Computed values

crystal	symmetry	system	method	remark	result	experiment
Ba2Sb	I4/mmm	-1% uniaxial strain along [110]	HSE	-	calculated band gap 0.0 eV	-
1T-MnSe2	P-3m1	+1.5% biaxial strain in the (0001) plane	r²SCAN+rVV10	without LO-TO splitting	highest optical phonon frequency at Γ 285 cm^-1	-
ordered AgGaS1.5Te0.5	C2	+1.5% biaxial strain in the (001) plane	HSE	without LO-TO splitting	highest optical phonon frequency at Γ 335 cm^-1	-
ordered Cs0.5Rb1.5Se	P-4m2	-	WC	-	min. optical phonon freq. at Γ (imag. as negative) 43.06 cm^-1	-
BCaPt3	P4mm	-	HSE	-	min. optical phonon freq. at Γ (imag. as negative) 91.59 cm^-1	-
CdIn2O4	P-42m	-	r²SCAN	-	E_f -1.4 eV per atom	-
As2BaCoRh	I-4m2	-	TASK	-	density of states N(E) averaged over approximately E_F ± 0.2 eV 0.822 states/eV per atom	-
AgAu3Zn4Zr4	Imm2	-	GGA-PBEsol	-	volume per atom 17 Å³/atom	-
IrNiW2	Pmm2	-	HSE	-	density of states N(E) averaged over approximately E_F ± 0.2 eV 0.471 states/eV per atom; ⟨v_F⟩ 5.579 10⁵ m/s	-
ordered WSi0.5Ge0.5	Cmmm	-	RPA@r²SCAN	-	E_f 0.4 eV per atom	-
IrSn2	Fm-3m	-	LDA (VWN)	-	density of states N(E) averaged over approximately E_F ± 0.4 eV 0.450 states/eV per atom	-
F6PdSr	Fm-3m	-	SevenNet-l3i5 (machine-learned potential)	-	bulk modulus 50 GPa	-
Cu3Ir2Pt	P-6m2	+0.75% biaxial strain in the (0001) plane	optB88-vdW	-	volume per atom 14 Å³/atom	-
CGe3Si3Sn	Pm	-	SevenNet-0 (machine-learned potential)	-	E_f 0.3 eV per atom	-
CGe6Sn	P3m1	+2.25% uniaxial strain along [0001]	r²SCAN	without LO-TO splitting	highest optical phonon frequency at Γ 572 cm^-1	-
Al2Te6Zn3	R3	-	HSE	-	calculated band gap 2.4 eV	-
InN3ScY	Imm2	-	GGA-PBEsol	-	calculated band gap 1.1 eV	-
CdPb2Se4Sn	P2/m	-	DFT-LDA	without LO-TO splitting	highest optical phonon frequency at Γ 151 cm^-1	-
Al2As5B2In	R3m	-	r²SCAN	without LO-TO splitting	highest optical phonon frequency at Γ 624 cm^-1	-
delafossite YCuO2	R-3m	+2% biaxial strain in the (11-20) plane, other dimensions held	GGA-PBEsol	-	ΔE vs. the undeformed cell 11.96 meV per atom; mean biaxial stress (tension positive) 6.094 GPa	-
Au	Fm-3m	+1.5% uniaxial strain along [001]	WC	-	density of states N(E) averaged over approximately E_F ± 0.2 eV 0.288 states/eV per atom; ⟨v_F⟩ 13.25 10⁵ m/s; Drude plasma energy ħω_p averaged over directions 8.860 eV; intraband plasma frequency ω_p (E ∥ ab) 8.863 eV; ħω_p,c 8.855 eV; direction-averaged ρλ 8.410 10⁻¹⁶ Ω m²	unstrained Au (Fm-3m): plasma energy 8.45 eV (Drude fit to optical data), plasma energy 8.89 eV (Drude fit to optical data)
ordered ZnGe0.5Si0.5Sb2	I-42m	-	HSE	-	density of states N(E) averaged over approximately E_F ± 0.2 eV 0.030 states/eV per atom	-
Re9C2N	P-62m	-	r²SCAN+rVV10	doubtful: it includes the strain energy of another functional's geometry	mixing energy relative to Re3N and Re3C in the P-6m2 structure -7.843 meV per atom	-
NbPdPtTi3	I4/mmm	-	HSE	-	volume per atom 16 Å³/atom	-
Co2GeZr	Immm	-	HISS	-	density of states N(E) averaged over approximately E_F ± 0.4 eV 0.273 states/eV per atom; near-E_F spin polarization -40.92 %; maximum spin magnetic moment on a single atom 1.503 μ_B	-
GaIn5N6	P2/m	-	BLYP	doubtful: it includes the strain energy of another functional's geometry	E_f 0.5 eV per atom	-
Ca2CdAsSb	Cmc21	-	r²SCAN	doubtful	static k value 17	-
PbBrI	R-3m	+1% biaxial strain in the (0001) plane	r²SCAN+D3(BJ)	-	volume per atom 39 Å³/atom	-
Ga2InP2Sb	Imm2	-2.25% uniaxial strain along [010], other dimensions held	r²SCAN	-	calculated minimum direct band gap 0.640 eV	-
MgO6TeZr	P312	+2% biaxial strain in the (11-20) plane	DD-RSH-CAM	-	calculated band gap 6.0 eV	-
Ge2LaMnPd	I-4m2	at 20 GPa	r²SCAN	-	net magnetization 0.8 μB/atom	-
SrLaInSn	F-43m	-	PET-OMat-S (machine-learned potential)	-	E_f -0.5 eV per atom	-